DFT-r2SCAN predicts that tetragonal AgPt$_{6}$Fe (space group P4/mmm) has a local magnetic moment on Fe of 3.56 Bohr magnetons. r²SCAN+U gives monoclinic Mn$_{2}$S$_{3}$O$_{12}$ (space group C2/c) a local magnetic moment on Mn of 3.39 Bohr magnetons. r²SCAN+U gives monoclinic K$_{2}$NiN$_{4}$O$_{12}$ (space group Cc) a local magnetic moment on Ni of 1.70 Bohr magnetons. r²SCAN+U gives Na2AgCrCl6 (space group P21/c) a local magnetic moment on Cr of 2.78 Bohr magnetons. r²SCAN+U gives CsAg2CeCl6 (space group R-3) a local magnetic moment on Ce of 0.99 Bohr magnetons. DFT-r2SCAN predicts that La2CoNi3As4 (space group P-4m2) has a local magnetic moment on La of -0.04 Bohr magnetons and a local magnetic moment on Co of 1.51 Bohr magnetons. r²SCAN+rVV10 gives monoclinic PaLa$_{2}$Rb$_{2}$Se$_{6}$ (space group C2/m) a local magnetic moment on Pa of 0.96 Bohr magnetons. DFT-r2SCAN gives hexagonal Mn$_{6}$CrGe$_{6}$ (space group P6/mmm) a local magnetic moment on Cr of -3.68 Bohr magnetons and a local magnetic moment on Mn of 2.43 Bohr magnetons. r²SCAN+rVV10 predicts that monoclinic VBi$_{2}$Na$_{3}$Se$_{6}$ (space group C2/m) has a local magnetic moment on V of 1.93 Bohr magnetons. DFT-r2SCAN predicts that RbGd(SO4)2·H2O (space group P21/c) has a local magnetic moment on Gd of 6.88 Bohr magnetons. DFT-r2SCAN predicts that cubic Co$_{4}$LaSb$_{12}$ (space group Im-3) has a local magnetic moment on La of 0.19 Bohr magnetons and a local magnetic moment on Co of 0.74 Bohr magnetons. DFT-r2SCAN predicts that tetragonal Ga$_{2}$CuPt$_{4}$Fe (space group P4/mmm) has a local magnetic moment on Fe of 3.29 Bohr magnetons and a local magnetic moment on Pt of 0.09 Bohr magnetons. r²SCAN+U gives tetragonal MnBiO$_{4}$ (space group I4$_{1}$md) a local magnetic moment on Mn of 3.37 Bohr magnetons. r²SCAN+U predicts that monoclinic Pd$_{2}$CoF$_{9}$ (space group C2) has a local magnetic moment on Co of 2.64 Bohr magnetons and a local magnetic moment on Pd of -0.33 Bohr magnetons. DFT-r2SCAN predicts that tetragonal RhCoVGe (space group I-4m2) has a local magnetic moment on V of 0.23 Bohr magnetons, a local magnetic moment on Co of 0.89 Bohr magnetons and a local magnetic moment on Rh of -0.03 Bohr magnetons. DFT-r2SCAN predicts that hexagonal CuCeGe (space group P6$_{3}$/mmc) has a local magnetic moment on Ce of 0.97 Bohr magnetons. In experiments on it, the ordered moment is 1.11 μB (for Ce, 1.5 K, neutron powder diffraction).